Calculated properties

compound & space group & case & theory & remark & result & experiment \\
\hline
intermetallic NbV₅Sn₂ & P-4m2, No. 115 & - & r2SCAN+SOC & - & electronic DOS in a window of about ±0.2 eV centered on the Fermi energy 1.205 states/eV per atom & - \\
ZrAg₂RbKTe₄ & P2, No. 3 & - & SevenNet-l3i5 (machine-learned potential) & - & bulk modulus B 15 GPa & - \\
Zn2Ga2S5 & P-3m1 & - & rVV10 & - & bulk modulus B 48 GPa & - \\
strontium cadmium oxide SrCdO₂ & R-3m, No. 166 & - & vdW-DF2 & doubtful & harmonic average of the effective mass of holes over crystal directions 0.929 m₀ & - \\
WO3 & Pbcn & at 6 GPa & r2SCAN+rVV10+SOC & - & calculated smallest direct gap 1.964 eV & WO3 (P21/c) at ambient pressure: smallest direct gap = 3.5 eV (direct optical gap, photoelectrochemical) \\
TiNbWAl & P4mm & at 2.5 GPa & DFT-PBEsol & - & electronic DOS in a window of about ±0.2 eV centered on the Fermi energy 0.553 states/eV per atom; mean Fermi speed 2.840 10⁵ m/s & - \\
Mo8Si3Ge & P422 & - & DFT (r2SCAN) & - & crystal density 8.742 g/cm³; ⟨dNN⟩ 2.521 Å; a-axis length 5.957 Å; lattice constant c 4.949 Å; mean interatomic distance between silicon and its 10 nearest neighbouring atoms 2.543 Å; mean interatomic distance between germanium and its 10 nearest neighbouring atoms 2.569 Å & - \\
Li2BaSnTe2Se2 & Fmm2 & - & DFT-PBEsol & - & wavenumber of the lowest-lying optical phonon at the Brillouin zone centre (negative if imaginary) 48.19 1/cm & - \\
intermetallic PtNi₅ & P-6m2, No. 187 & - & DFT (LDA) & - & net magnetic moment μ 0.56 Bohr magnetons per atom & - \\
calcium cobalt oxide CaCo₂O₆ & P-31m, No. 162 & +2.25% strain applied along the [11-20] axis & DFT (r2SCAN) & doubtful: the cells may differ in a second way, such as a distortion that only some of them made, so their differences needn't come from the stated change & ⟨dNN⟩ 1.869 Å; shortest Co nearest-neighbour distance 1.804 Å; longest center-to-vertex distance in the Co coordination polyhedron 1.847 Å & - \\
VMoP2 & Imm2 & - & DFT-PBEsol & - & Poisson's ratio (Voigt–Reuss–Hill average) 0.252; speed of sound (longitudinal, polycrystalline) 7.780 km s⁻¹; S-wave velocity of the polycrystalline material 4.481 km s⁻¹; Debye temperature derived from elastic moduli 621.9 K & - \\
ordered Cs₀.₅Rb₀.₅YSe₂ & P-6m2, No. 187 & - & DFT (r2SCAN) & - & mean atomic volume 31.6 Å³/atom & - \\
ordered In₀.₂₅Ga₀.₆₂₅Al₀.₁₂₅As & P3m1, No. 156 & - & DFT (r2SCAN) & - & electron band mass 0.05 m₀ & - \\
Ba₄PBiO & I4mm, No. 107 & - & PET-OMAD-S (machine-learned potential) & - & wavenumber of the lowest-lying optical phonon at the Brillouin zone centre (negative if imaginary) 21.44 1/cm & - \\
BaNaN & I4mm & - & OFR2 & - & ΔEf 0.20 eV atom⁻¹ & - \\
lithium gold hydride Li₂AuH₅ & I4mm, No. 107 & - & PET-OMat-S (machine-learned potential) & - & ΔEf -0.13 eV atom⁻¹ & - \\
MgCd2HgO4 & Cmmm & - & hybrid DFT (HSE06) & - & electron band mass 0.19 m₀ & - \\
Cu2ZnSnS4 & I-4 & -1.5% uniaxial strain along [001] & PET-OMat-S+D3(BJ) (machine-learned potential) & - & mean atomic volume 19.5 Å³/atom & unstrained Cu2ZnSnS4 (I-4): volume = 20.02 Å³/atom (293 K, diffraction) \\
titanium tantalum tungsten silicide TiTaW₂Si₂ & Fmm2, No. 42 & - & MACE-MPA-0 (machine-learned potential) & without LO-TO splitting & ω_max(Γ) 370 1/cm & - \\
intermetallic Sc₄TiVPd₆ & C2/m, No. 12 & - & DFT-PBEsol & - & wavenumber of the lowest-lying optical phonon at the Brillouin zone centre (negative if imaginary) -52.16 1/cm & - \\
SrCaSc2P2O2 & Pm & - & r2SCANh & - & calculated bandgap energy 2.40 eV & - \\
ordered PbS₀.₂₅Se₀.₂₅Te₀.₅ & P3m1, No. 156 & - & hybrid DFT (HSE06) & - & calculated bandgap energy 1.39 eV & - \\
KHBr₂ & R-3m, No. 166 & same cell size and shape as KHCl₂ & r2SCAN+D3(BJ) & without LO-TO splitting & ω_max(Γ) 1129 1/cm & - \\
ordered Ba₀.₅Ca₀.₅As & P-6m2, No. 187 & - & DFT (r2SCAN) & - & a-axis length 4.776 Å; lattice constant c 6.398 Å; crystal density 4.299 g/cm³; ⟨dNN⟩ 2.866 Å & - \\
intermetallic LaTi₂Ir₃ & P4/mmm, No. 123 & - & DFT-PBEsol & - & stiffness matrix element C44 74.79 GPa; Poisson's ratio (Voigt–Reuss–Hill average) 0.306; speed of sound (longitudinal, polycrystalline) 4.616 km s⁻¹; S-wave velocity of the polycrystalline material 2.438 km s⁻¹; Debye temperature derived from elastic moduli 317.2 K & - \\
MgZn2AsClI2 & Pm & - & hybrid DFT (HSE06) & - & ΔEf -0.90 eV atom⁻¹ & - \\
gamma-gallium(II) selenide & - & - & r2SCAN+D3(BJ) & - & mean atomic volume 24.5 Å³/atom & GaSe (P63/mmc): volume = 24.13 Å³/atom (diffraction) \\
ordered RbNaSe₀.₅Te₀.₅ & P4mm, No. 99 & - & DFT-PBEsol & - & electron band mass 0.22 m₀ & - \\
I₈BrCl₃ & P1, No. 1 & -2.25% biaxial strain in (100), no Poisson relaxation & r2SCAN+D3(BJ) & - & ΔE vs. the undeformed cell 2.771 meV/atom; ⟨σ∥⟩ (tension positive) -0.532 GPa & - \\
AlVO4 & F-43m & -1% biaxial strain in the (001) plane & DFT (r2SCAN) & without LO-TO splitting & ω_max(Γ) 1062 1/cm & - \\
intermetallic Nb₂Co₂GaBi & I-42d, No. 122 & - & DFT (r2SCAN) & doubtful: two programs disagree under PBEsol & electron band mass 1.27 m₀ & - \\
molybdenum ruthenium rhodium silicide Mo₂RuRh₃Si₂ & I4mm, No. 107 & -2.4% strain applied along the [110] axis & DFT (r2SCAN) & - & a-axis length 3.903 Å; lattice constant c 13.98 Å; crystal density 10.26 g/cm³; ⟨dNN⟩ 2.512 Å; shortest Ru nearest-neighbour distance 2.435 Å; longest center-to-vertex distance in the Ru coordination polyhedron 2.435 Å & - \\